Simulation summary

crystal	space group	case	theory	remark	result	lab value
LaZn₂Pt₃	Cmmm	-	DFT-PBEsol	-	density of states within about 0.4 eV of the Fermi energy 0.445 states/eV per atom; energy of mixing ΔE_mix (reference states: LaZn₅ and LaPt₅, both in space group P6/mmm) -208.2 meV per atom	-
Si₃Ge₂Sn	P3m1	-	DFT-PBEsol	doubtful	stiffness matrix element C44 41.71 GPa; VRH Poisson's ratio 0.262; theoretical Vickers hardness (Hv, empirical model) 6.161 GPa; longitudinal wave speed cL in a polycrystal 5.519 km/s; transverse sound velocity vt of the polycrystalline aggregate 3.136 km/s; ΘD (elastic) 363.8 K	-
BaLiAgGeSe₄	I4̄	-	DFT-PBEsol	-	calculated density 5.249 g/cm³; mean nearest-neighbour distance 2.549 Å; lattice parameter along the a axis 7.000 Å; unit cell dimension c 8.271 Å; average distance from Ag to its 5 nearest neighbors 2.946 Å; average distance from Li to its 5 nearest neighbors 2.890 Å	-
K₂Sb₂Al₂O₇	P3̄m1	Si on the Sb site, 1 of 4 replaced	r2SCAN+rVV10	-	total magnetic moment per cell 1 μB; largest on-site spin moment 0.085 μB	-
B2 NiAl	Pm3̄m	(110)-oriented surface, 12.3 Å thick	DFT-PBE	-	E_surf 1.60 J/m^2	-
rutile HfO₂	-	neutral interstitial H, oxygen-rich, 24 atoms/cell	DFT-PBE	doubtful: it includes the strain energy of another functional's geometry	E_form 2.59 eV	-
NaCrSe₂	R3̄m	(112̄0)-oriented surface, 7.6 Å thick	revPBE	-	total magnetic moment per atom 0.75 μ_B/atom	-
In2Al3As5	Cm	Sn substituting for As (site 2 of 3), 1 in 15	PW91	-	theoretical largest spacing between adjacent energy levels near the Fermi level 0.503 eV; theoretical highest occupied to lowest unoccupied eigenvalue gap 0.000 eV	-
Ti₂CN	P3̄m1	(101̄0)-oriented surface, 7.8 Å thick	DFT-PBE	-	density of states within about 0.2 eV of the Fermi energy 0.669 states/eV per atom	-
dhcp Al	P63/mmc	(0001) surface, 4.7 Å film	DFT (LDA)	-	E_surf 0.89 J/m^2	Al (fcc, Fm-3m): mean surface energy 1.1 J/m²
Ta3ReS4Te4	Pm	-	r2SCAN+rVV10	doubtful: it includes the strain energy of another functional's geometry	E_form -0.74 eV per atom	-
C15 ZrV₂	Fd3̄m	neutral Zr antisite on the vanadium site, vanadium-rich, 24 atoms/cell	DFT-r2SCAN	-	E_form 0.34 eV	-
IrCoSi2	P21	(001) surface, 4.6 Å film	PET-OMat-S (machine-learned potential)	-	E_surf 1.49 J/m^2	-
SiCO₄	C222₁	-	PBE+D3	doubtful: it includes the strain energy of another functional's geometry	E_form -1.85 eV per atom	-
ceria (CeO₂)	Fm3̄m	neutral interstitial Cu, cerium-rich, 24 atoms/cell	SevenNet-l3i5 (machine-learned potential)	-	E_form 2.91 eV	-
WMoSe₄	Pmma	sheet, 2 monolayers	DFT (LDA)	-	ionization potential 5.26 eV	-
ilmenite ZnSnO₃	-	(0001)-oriented surface, 4.7 Å thick	PBEsol+D3(BJ)	-	ionization potential 6.64 eV	-
beta-SbO₂	-	(001)-oriented surface, 11.7 Å thick	DFT-PBEsol	-	E_vac − EF 6.35 eV	-
rhombohedral BaTiO₃	-	vanadium on the Ti site, (0001)-oriented, in-plane biaxial strain of -3%, 1 of 7 sites doped	DFT-PBEsol	-	total magnetic moment per cell 0.924 μB; largest on-site spin moment 0.479 μB	-
delafossite InCuO2	R-3m	-	DFT-PBE	-	lattice parameter along the a axis 3.347 Å; unit cell dimension c 17.57 Å; calculated density 6.147 g/cm³; mean nearest-neighbour distance 1.949 Å; minimum atomic pair distance r_min 1.863 Å	a = 3.292, c = 17.388 Å (diffraction)
TaNiSi₂	Pmn2₁	-	DFT-PBEsol	-	theoretical energy gap 0.00 eV	-
ZrMoS₄	Pmmn	sheet, 1L nanosheet	PBE+D3(BJ)	-	density of states within about 0.2 eV of the Fermi energy 0.585 states/eV per atom	-
W₃MoS₈	P6̄m2	neutral S-site vacancy (site 2 of 4), supercell size: 48 atoms	PBE+D3(BJ)	-	average outward displacement of the defect's nearest neighbors -0.046 Å; greatest distance moved by any host atom 0.052 Å	-
monoclinic Cu₂SnS₃	-	(010)-oriented surface, 11.4 Å thick	PBE+D3(BJ)	-	ionization potential 4.95 eV	Cu2SnS3 (Cc): ionisation energy 5.18 eV (powder, photoemission yield spectroscopy)